Computed values

formula; symmetry; system; functional; remark; result; measured
monoclinic Zr2WTiSe8; P2/m, No. 10; 2D sheet, 1L nanosheet; rev-vdW-DF2; -; "mean NN distance 2.592 Å; thickness d from the bottommost to the topmost atom 3.319 Å; lattice parameter a 6.184 Å; b-axis lattice constant 7.156 Å"; -
triclinic WVSi4; P-1, No. 2; -; GGA-PBEsol; -; volume per atom 13.0 Å³/atom; -
tetragonal cadmium indium selenide; I-42m, No. 121; -; HSE06@PBE; -; calculated VBM–CBM gap 1.49 eV; CdIn2Se4 (P-42m): band gap = 1.55 eV (photocurrent spectral response in a photoelectrochemical cell)
tetragonal CuAsN2 (110) surface; I-42d, No. 122; 4.8 Å slab; DFT-LDA; -; electron work function 5.49 eV; -
orthorhombic CoNi2Si6 (001) surface; Immm, No. 71; 17.1 Å slab; PET-OMat-S (machine-learned potential); -; γ_surf 1.32 J m⁻²; -
tetragonal zirconia (100) surface; -; 3.6 Å slab; GGA-PBE; doubtful: it includes the strain energy of another functional's geometry; γ_surf 0.77 J m⁻²; ZrO2 (tetragonal, P42/nmc): mean surface energy = 0.9 J/m² (powder, nanostructure, surface enthalpy, nanocrystalline, area from XRD crystallite size, oxide melt solution calorimetry)
monoclinic potassium triselenide; Cc, No. 9; v_Se⁰ defect (5-fold site), 30 atoms/cell; r2SCAN meta-GGA; -; "average nearest-neighbor outward relaxation at the defect site -0.546 Å; largest host-atom relaxation distance 0.672 Å"; -
tetragonal Ti4CN3; P4/mmm, No. 123; N_C⁰ defect, 32 atoms/cell; GGA-PBE; -; D(E) averaged from about 0.4 eV below to about 0.4 eV above EF 0.375 states/eV per atom; -
rhombohedral Ga2AlN3; R3, No. 146; -; GGA-PBEsol; -; "calculated widest gap in the density of states around EF 2.449 eV; calculated E_gap (HOMO-LUMO) 2.449 eV"; Ga2AlN3 (alloy, P63mc): band gap = 4.09 eV (film, photoluminescence peak)
CsCl-type RuTi (110) surface; -; 8.6 Å slab; BLYP; -; D(E) averaged from about 0.2 eV below to about 0.2 eV above EF 0.773 states/eV per atom; -
tetragonal ordered Sc0.5Al0.5N (110) surface; P4/mmm, No. 123; 12.9 Å slab; GGA-PBEsol; -; "mean NN distance 2.085 Å; slab thickness between the outermost nuclei 10.83 Å; minimum distance between any two atoms 1.975 Å"; -
orthorhombic Mg6SiSnGe; Imm2, No. 44; -; PET-OMat-S (machine-learned potential); -; compression modulus 42 GPa; -
tetragonal CaGaN (100) surface; P4/nmm, No. 129; 5.3 Å slab; GGA-PBEsol; doubtful; D(E) averaged from about 0.2 eV below to about 0.2 eV above EF 0.110 states/eV per atom; -
trigonal Ge7C; P3m1, No. 156; P_Ge defect (site 5 of 7), sublattice concentration 1/28; SevenNet-0 (machine-learned potential); doubtful: it relaxed to a cell whose proportions differ from the given one's by over 8%; energy of substitution -0.41 eV; -
orthorhombic silver nitrite; Imm2, No. 44; -; rVV10; -; calculated VBM–CBM gap 1.22 eV; -
TaNb2P3; P-6m2; (11-20) surface, 5.0 Å film; GGA-PBE; -; D(E) averaged from about 0.2 eV below to about 0.2 eV above EF 0.950 states/eV per atom; -